Calculated properties

Task: estimate the r2SCAN meta-GGA result for scrutinyite (PbO2).
Answer: modulus of rigidity 46 GPa and elastic modulus (E) 123 GPa

Task: estimate the r2SCAN+rVV10 result for 3R β-In2Se3.
Answer: volume 27.5 Å^3/atom
Experiment gives it a volume of 27.85 Å³/atom (diffraction).

Q: What does DFT-LDA give for a (111)-oriented LiCd3 surface [Pm-3m]?
A: The surface formation energy is 0.65 J/m2.

Task: estimate the r2SCAN meta-GGA result for Mn2Sn [P31m].
Answer: maximum local magnetic moment 3.99 Bohr magnetons, magnetization 0.00 T, magnitude of the spin polarisation of the Fermi-level density of states 0.00 % and FM stabilisation energy against the most favourable competing order -49 meV per magnetic atom
When Mn2Sn (P63/mmc) is measured, the saturation magnetisation is 0.59 T (at liquid air temperature).

Q: What does r2SCAN+rVV10 give for RbSnCl3 [Pnma]?
A: The volume is 29.0 Å^3/atom.

Task: estimate the r2SCAN+rVV10 result for SrPbNdCoTi2O9 [P3c1].
Answer: ΔHf -2.89 eV per atom

Task: estimate the r2SCAN meta-GGA result for a (001)-oriented DyZrPb surface [P4/nmm].
Answer: surface formation energy 0.67 J/m2

Q: What does r2SCAN meta-GGA give for a (221)-oriented Ti3InO surface [Pm-3m]?
A: The E_vac − EF is 3.91 eV.